Gd2CuO4 (I4/mmm): theory against experiment

Static dielectric constant: calculated: r²SCAN+rVV10, with PBEsol+U's ε∞ 19.3; r²SCAN+D3, with PBEsol+U's ε∞ 19.4; r²SCAN+D4, with PBEsol+U's ε∞ 19.8; r²SCAN, with PBEsol+U's ε∞ 20.3; r²SCAN+U, with PBEsol+U's ε∞ 20.5; r²SCAN+U, with HSE06's ε∞ 18.3 | experiment: 13.5 (single crystal, in the basal plane, 300 K, infrared reflectance)
Electronic dielectric constant: calculated: r²SCAN with independent particles and HSE06's gap, on the r²SCAN structure 5.11; r²SCAN+U with independent particles and r²SCAN+U's gap, on the r²SCAN+U structure 5.73; HSE06, on the structure from r²SCAN+U 4.69; r²SCAN+U with independent particles and HSE06's gap, on the r²SCAN+U structure 4.71; r²SCAN+U with independent particles and r²SCAN+U's gap 5.72; r²SCAN with independent particles and r²SCAN's gap, on the r²SCAN structure 7.4 | experiment: 5.9 (single crystal, in the basal plane, 300 K, infrared reflectance)
Highest zone-center phonon (calculated without LO-TO splitting): calculated: r²SCAN+U 562 cm⁻¹ | experiment: 545 cm⁻¹ (single crystal, 300 K, infrared reflectance)
Band gap: calculated: r²SCANh 1.75 eV; PBEsol+SOC 0.00 eV; revPBE+D3 0.00 eV; DFT-HSE06 0.00 eV; HISS 0.00 eV; PBE0 3.23 eV; r²SCAN+D3 0.31 eV; DFT-r2SCAN 0.30 eV; DFT (LDA) 0.00 eV; DFT-PBEsol 0.00 eV; HSEsol 2.37 eV; SCAN 0.00 eV; DFT-PBE 0.00 eV; r²SCAN-L 0.00 eV | experiment: 1.41 eV (powder, diffuse reflectance); 1.36 eV (optical gap)
Volume: calculated: r²SCAN+rVV10 12.61 Å³/atom; BLYP 13.57 Å³/atom; r²SCAN+D3 12.61 Å³/atom; DFT-HSE06 12.8 Å³/atom; PBE0 12.8 Å³/atom; DFT (LDA) 12.09 Å³/atom; r²SCAN0 12.66 Å³/atom; DFT-PBE 13.09 Å³/atom; HSE06+D3 12.39 Å³/atom; DFT-r2SCAN 12.76 Å³/atom; r²SCAN+D3(BJ) 12.63 Å³/atom; DFT-PBEsol 12.53 Å³/atom; B3LYP 13.21 Å³/atom; revPBE 13.37 Å³/atom | experiment: 12.85 Å³/atom (diffraction); 12.75 Å³/atom (diffraction)
Lattice constant c: calculated: r²SCAN+D4 11.82 Å; DFT-PBE 11.97 Å; r²SCAN0 11.81 Å; DFT-r2SCAN 11.86 Å; HSE06+D3 11.68 Å; r²SCAN+U 11.84 Å; DFT-HSE06 11.86 Å; r²SCAN+D3 11.8 Å; r²SCAN+rVV10 11.8 Å; revPBE+D3 11.79 Å; DFT (LDA) 11.65 Å; DFT-PBEsol 11.78 Å; RPBE 12.12 Å; PBE0 11.86 Å | experiment: 11.85 Å (tetragonal); 11.878 Å (diffraction); 11.8 Å (diffraction)
Lattice constant a: calculated: DFT (LDA) 3.811 Å; DFT-PBEsol 3.858 Å; r²SCAN+rVV10 3.869 Å; HSE06+D3 3.853 Å; PBE0 3.887 Å; DFT-HSE06 3.887 Å; HSEsol 3.851 Å; DFT-PBE 3.912 Å; revPBE 3.936 Å; RPBE 3.947 Å; DFT-r2SCAN 3.88 Å; BLYP 3.953 Å; revPBE+D3 3.885 Å; PBE+D3 3.882 Å | experiment: 3.892 Å (295 K, X-ray diffraction); 3.89 Å (diffraction)